First-principles data

With LAK, we obtain for MoAlC (space group P4/nmm) a density of states within about 0.2 eV of the Fermi level of 0.454 states/eV per atom.

With OFR2, we obtain for Sc₄TeSe₅ (space group C2) a volume of 24.7 Å³ per atom.

Calculations on Fr2Ag3I2Br3 (space group C2/m) with DD-PBE0 yield a computed band gap of 4.16 eV.

In experiments on unstrained Rb2SiH6 (Fm-3m), the highest zone-centre phonon is 1742 cm⁻¹ (powder, Raman). With DFT-LDA, we obtain for Rb₂SiH₆ (space group Fm-3m) (keeping the Cs₂SiH₆ lattice) (remark: without LO-TO splitting) a highest zone-center phonon frequency of 1710 cm⁻¹.

With GW (G₀W₀@PBEsol), we obtain for BeGaAlTe₄ (beryllium gallium aluminum telluride) (space group I-4) (biaxially strained by -0.8% in the (001) plane) a computed smallest direct gap of 2.426 eV.

With r²SCAN+rVV10, we obtain for intermetallic Sc₄HfAg (space group P4/mmm) a density of states within about 0.2 eV of the Fermi level of 1.428 states/eV per atom.

With DFT (PBEsol), we obtain for Cu₂VS₄ (copper vanadium sulfide) (space group P-42m) a density of states within about 0.2 eV of the Fermi level of 0.768 states/eV per atom.

With r2SCAN meta-GGA, we obtain for Ga₂BN₂P (space group Imm2) (ε_[001] = -1%, uniaxial) an energy relative to the unstrained cell of 0.921 meV/atom and a uniaxial stress, positive in tension of -2.455 GPa.

Calculations on HfZrS₃Se (space group Pm) (ε_[001] = -2%, uniaxial) with PET-OMat-S+D3(BJ) (machine-learned potential) yield a lowest optical phonon at the zone centre (negative if imaginary) of 68.15 cm⁻¹.

With DFT (PBEsol), we obtain for CdZnSSe (space group R3m) a formation energy of -0.65 eV per atom.

Calculations on Rb₂NaRhI₄Br₂ (space group C2/m) (under 2 GPa) with DFT (PBEsol) (remark: doubtful) yield a mean electronic relative permittivity of 5.232 and a long-wavelength refractive index (mean over directions) of 2.287.

Calculations on scheelite-type LuVO4 (space group I41/a) (at 5 GPa) with HSE06 hybrid DFT yield a change in volume of -2.891 %.